Simulation summary

trigonal BaGa₂Ge₂ (space group P-3m1, trigonal) was studied in SevenNet-l3i5 (machine-learned potential), where its mean atomic volume equals 25.7 Å3/atom.

Within PET-OMat-S (machine-learned potential), trirutile-type NiTa₂O₆ is found to have a mean atomic volume of 11.7 Å3/atom. As measured, NiTa2O6 (P42/mnm) has a volume of 11.33 Å³/atom (diffraction).

Within r2SCAN, triclinic CuCo₂As₂O₈ (space group P-1, triclinic) is found to have a mean atomic volume of 12.0 Å3/atom.

Within HSE06, orthorhombic Li₂Ba₂BiSb (space group Imma, orthorhombic) is found to have a mean atomic volume of 31.7 Å3/atom.

tetragonal Ta₂AgPd₃Cu₂ (space group I4/mmm, tetragonal) was studied in MACE-MPA-0 (machine-learned potential), where its mean atomic volume equals 15.4 Å3/atom.

orthorhombic MgGe₂SnSe₄ (space group Cmmm, orthorhombic) was studied in PBEsol, where its mean atomic volume equals 22.5 Å3/atom.

Within HSE06, orthorhombic BaPdS₂ (space group Cmcm, orthorhombic) is found to have a mean atomic volume of 25.8 Å3/atom.

monoclinic Fe₂Pd₆CuAg (space group Cm, monoclinic) was studied in EAM (force field), where its mean atomic volume equals 14.1 Å3/atom.

Within optPBE-vdW, monoclinic MgCd₂Hg₂O₅ (space group C2/m, monoclinic) is found to have a mean atomic volume of 13.7 Å3/atom.

Within MACE-MPA-0 (machine-learned potential), Hf3CdHg2Ga6 (space group C2/m) is found to have a mean atomic volume of 18.4 Å3/atom.

Within PET-OMat-S (machine-learned potential), monoclinic FeCo₂ (space group C2/m, monoclinic) is found to have a mean atomic volume of 11.3 Å3/atom.

Within BEEF-vdW, cubic Sc₆Sn₂N (space group Fm-3m, cubic) is found to have a mean atomic volume of 20.2 Å3/atom.

Within MACE-MPA-0 (machine-learned potential), orthorhombic V₆AlFeN₂ (space group Amm2, orthorhombic) is found to have a mean atomic volume of 11.6 Å3/atom.

Within SevenNet-l3i5 (machine-learned potential), tetragonal Zr₂TaSi₂ (space group P4/mbm, tetragonal) is found to have a mean atomic volume of 17.7 Å3/atom.

trigonal AlIn₂B₃P₃Sb₃ (space group P31m, trigonal) was studied in PET-OMAD-S (machine-learned potential), where its mean atomic volume equals 20.6 Å3/atom.

orthorhombic MnCo₅Ga₆ (space group Immm, orthorhombic) was studied in r2SCAN, where its mean atomic volume equals 12.1 Å3/atom.

Within PBEsol, triclinic MgCdZn₄S₂Se₄ (space group P1, triclinic) is found to have a mean atomic volume of 22.7 Å3/atom.

Within MACE-MPA-0 (machine-learned potential), orthorhombic HfNb₂IrO₈ (space group Cmmm, orthorhombic) is found to have a mean atomic volume of 12.1 Å3/atom.

Within r²SCAN+rVV10, TaNbNi2Al4 (space group Cm) is found to have a mean atomic volume of 14.4 Å3/atom.

Within SevenNet-0 (machine-learned potential), tetragonal Bi₂CuO₄ (space group I4/mmm, tetragonal) is found to have a mean atomic volume of 14.0 Å3/atom. Measurements on Bi2CuO4 (P4/ncc) find a volume of 14.96 Å³/atom (2 K, diffraction).

Within vdW-DF3-opt2, orthorhombic Sc₄P₃S (space group Cmmm, orthorhombic) is found to have a mean atomic volume of 18.1 Å3/atom.

rhombohedral Ca₂LaAg₂Ge₂ (space group R-3m, rhombohedral) was studied in PET-OMat-S (machine-learned potential), where its mean atomic volume equals 24.9 Å3/atom.

orthorhombic InGa₂P₂Sb (space group Imm2, orthorhombic) was studied in r²SCAN+rVV10, where its mean atomic volume equals 24.4 Å3/atom.

Within PBEsol, monoclinic SnC (space group P2/m, monoclinic) (remark: doubtful: it relaxed to a cell whose proportions differ from the given one's by over 8%) is found to have a mean atomic volume of 22.6 Å3/atom.

Ba3In2O5Te (space group P4/mmm) was studied in r2SCAN, where its mean atomic volume equals 19.8 Å3/atom.

Within PBEsol, Ta2Ti4SnPb (space group C2) is found to have a mean atomic volume of 17.9 Å3/atom.

Within PET-MAD-S 1.6 (machine-learned potential), monoclinic Zr₂Pt₂Ga (space group C2/c, monoclinic) is found to have a mean atomic volume of 18.1 Å3/atom.

CuAgHPS4 (space group P1) was studied in PBEsol, where its mean atomic volume equals 17.6 Å3/atom.

tetragonal RhCo₂Ni (space group I4/mmm, tetragonal) was studied in PBEsol, where its mean atomic volume equals 11.4 Å3/atom.

Within r²SCAN+rVV10, monoclinic IrNi₃B₂ (space group C2/m, monoclinic) is found to have a mean atomic volume of 10.1 Å3/atom.

tetragonal PdZn₈ (space group I4/mmm, tetragonal) was studied in SevenNet-0 (machine-learned potential), where its mean atomic volume equals 14.8 Å3/atom.

Within r2SCAN, CsVN2 (space group Fd-3m) is found to have a mean atomic volume of 18.1 Å3/atom.